[DFT (PBE)] HfTiO4 [P-421m], (100) surface, 4.7 Å film: IP = 7.56 eV
[LAK] C40 CrSi2 [P6222], (0001) surface, 6.3 Å film: vacuum work function = 4.17 eV; vs expt.: CrSi2 (P6222): work function 3.78 eV
[DFT (PBEsol)] SnO2 [P63/mmc]: volume = 28.8 Å3/atom; vs expt.: SnO2 (P42/mnm): volume 11.92 Å³/atom (diffraction)
[DFT (PBEsol)] ordered Ge1.5Si1.5N4 [R-3m], neutral V_Ge defect (6-fold site), 28-atom cell: largest on-site spin moment = 0.391 Bohr magnetons
[DFT (PBEsol)] Mo-Ir compound MoIr3 [Pm-3m], (1 1 1) face, 11.1 Å film: surface energy γ = 2.63 J m⁻²
[DFT (PBE)] Na2LaLuO4 [I-4m2]: volume = 14.6 Å3/atom
[r2SCAN meta-GGA] AlB2-type TiB2 [P6/mmm]: unit-cell edge length a = 3.027 Å, unit-cell parameter c = 3.229 Å; vs expt.: a = 3, c = 3.2 Å (hexagonal)
[DFT (PBE)] Ga2Al2N3As [P3m1], Fe_Ga defect (4-fold site), 1 in 8: density of states within about 0.4 eV of the Fermi energy = 0.170 states/eV per atom, spin polarisation of the electronic states near the Fermi level = -53.70 %, net spin magnetisation per cell = 3.857 Bohr magnetons, largest on-site spin moment = 3.264 Bohr magnetons
[DFT-LDA] gallium vanadium carbide GaVC2 [R3m], (11-20) face, 6.6 Å film: E_vac − E_CBM = 4.16 eV
[optB86b-vdW] β-Si3N4 [P63/m], neutral N vacancy (site 2 of 2), 28-atom cell: net spin magnetisation per cell = 0.999 Bohr magnetons, largest on-site spin moment = 0.103 Bohr magnetons
[PBE+rVV10L] ordered AlSe0.5S0.5 [R3m], sheet, 3 layers (remark: doubtful): IP = 5.61 eV
[SevenNet-0 (machine-learned potential)] perovskite YTiO3(1 0 0) surface, 5.7 Å film: surface energy γ = 0.96 J m⁻²
[PBE+D3(BJ)] zinc blende BP(1 1 0) surface, 14.4 Å film (remark: doubtful: it includes the strain energy of another functional's geometry): surface energy γ = 2.42 J m⁻²
[r2SCAN meta-GGA] ordered Hf0.25Zr0.75N [Cmmm], Nb_Hf defect, 1 in 4: unit-cell edge length a = 6.467 Å, lattice parameter b = 9.116 Å, unit-cell parameter c = 3.224 Å, average bond length at the dopant site (6 nearest neighbors) = 2.299 Å, change in cell volume per atom = -0.401 %
[DFT (PBEsol)] mercury rhenium oxide HgReO3 [Pm-3m]: density of states within about 0.4 eV of the Fermi energy = 0.550 states/eV per atom
[DFT (PBE)] Cu-Al compound Cu3Al2, (001) film, about 8 Å thick ({210} on the underlying cubic axes), with In for the outermost Al: density of states within about 0.2 eV of the Fermi energy = 0.423 states/eV per atom
[DFT-LDA] Hf-Al compound HfAl3 [C2/m]: density of states within about 0.4 eV of the Fermi energy = 0.271 states/eV per atom
[MACE-MPA-0 (machine-learned potential)] Ca3CdC4O12 [P-1] (remark: doubtful: the cell and its end members may not have kept one structure): formation energy referenced to the Pnma phases of CaCO3 and CdCO3 = 1.521 meV/atom
[PBE0@PBE] cubic GaN(1 1 0) surface, 6.4 Å film: IP = 7.03 eV; vs expt.: GaN (P63mc): ionisation energy 7.5 eV (p-type; sum of electron affinity and band gap)
[WC] α-cristobalite SiO2, Ga_Si defect, 1 in 8 (remark: doubtful: it includes the strain energy of another functional's geometry): substitutional energy = 5.49 eV
[DFT (PBE)] ordered Hf0.25Ti0.75Si2 [C222], Ti-site vanadium (site 2 of 2), 1 in 6 (remark: doubtful: it includes the strain energy of another functional's geometry): substitutional energy = 0.37 eV
[WC] iridium germanide IrGe [Pnma], (0 1 0) face, 3.6 Å film (remark: doubtful: it includes the strain energy of another functional's geometry): surface energy γ = 1.44 J m⁻²
[DFT-LDA] ordered W0.25Mo0.75S2 [P-6m2], Br_S defect (site 4 of 4), 1 in 24 (remark: doubtful): net spin magnetisation per cell = 0.001 Bohr magnetons, largest on-site spin moment = 0.000 Bohr magnetons
[r2SCAN meta-GGA] WSeTe, sheet (remark: doubtful): E_vac − E_CBM = 4.08 eV